Benchmark for CaFeF5 (P21/c)

Volume. Measurements give 14.11 Å³/atom (diffraction). Calculations give 14.16 Å³/atom with DFT-r2SCAN, 14.2 Å³/atom with r²SCAN+U and 14.76 Å³/atom with PBE+U.

Density. Measurements give 3.22 g/cm³. Calculations give 3.19 g/cm³ with r²SCAN+U and 3.2 g/cm³ with DFT-r2SCAN.

Curie-Weiss temperature. In the lab it is -202 K (powder, magnetic susceptibility). Calculations give -146 K with r²SCAN+U.